| Crystal | Space group | Case | Method | Remark | Maximum zone-center phonon frequency (no LO-TO splitting) [1/cm] | experimental value |
|---|---|---|---|---|---|---|
| B-type scandium oxide | - | ε = +1.5% along [001], all other strain components zero | PBEsol | without LO-TO splitting | 659 | unstrained Sc2O3 (Ia-3): highest zone-centre phonon 669 cm⁻¹ (powder, Raman) |
| V₂Ta₃ | #166 | - | MACE-MPA-0 (machine-learned potential) | without LO-TO splitting | 177 | - |